TlBi2 (P6/mmm): calculated and measured properties

Resistivity at 300 K. Experiment gives 103.7 μΩ cm (hexagonal AlB2-type, ceramic, 300 K, four-probe resistivity). Calculations give 46 μΩ cm with PBEsol + SOC.

Band gap. In the lab it is 0 eV (a metal, no gap). Calculations give 0.00 eV with PBEsol+SOC, 0.00 eV with PW91, 0.00 eV with vdW-DF-cx, 0.00 eV with DFT-PBE, 0.00 eV with r2SCAN+D3(BJ), 0.00 eV with DFT-PBEsol, 0.00 eV with r2SCAN+rVV10, 0.00 eV with TPSS, 0.00 eV with optB86b-vdW, 0.00 eV with revPBE, 0.00 eV with DFT-r2SCAN, 0.00 eV with DFT (LDA), 0.00 eV with PBE+SOC and 0.00 eV with revTPSS.

Debye temperature. Measurements give 104 K (hexagonal AlB2-type, ceramic, calorimetric, relaxation calorimetry). Calculations give 81.27 K with SevenNet-0 (machine-learned potential), 113.6 K with DFT (LDA), 116 K with DFT-PBE, 101.2 K with PET-OMAD-S (machine-learned potential) and 111 K with r2SCAN+rVV10.